DFT results

## VZn$_{2}$CdGa$_{3}$ [C2/m, monoclinic]
DFT (r2SCAN) results
calculated E$_{g}$: 0.00 eV

## NbW$_{3}$Al$_{2}$N$_{6}$ [R3, rhombohedral], substitutional carbon impurity at the nitrogen site (CN) (site 3 of 4), 5.56% C
DFT (PBEsol) results
remark: doubtful: the cell isn't fully relaxed
density of states N(E) averaged over approximately E$_{F}$ ± 0.4 eV: 0.353 states/eV per atom

## Rb$_{2}$CrF$_{6}$ [Fm-3m, cubic]
DFT (r2SCAN) results
cell parameter a: 8.481 Å
experimental value: a = 8.523 Å (diffraction)

## NbWRuCo$_{5}$ [Pmm2, orthorhombic], neutral tungsten antisite on the ruthenium site (WRu), 32-atom cell
r2SCAN+SOC results
density of states N(E) averaged over approximately E$_{F}$ ± 0.4 eV: 0.781 states/eV per atom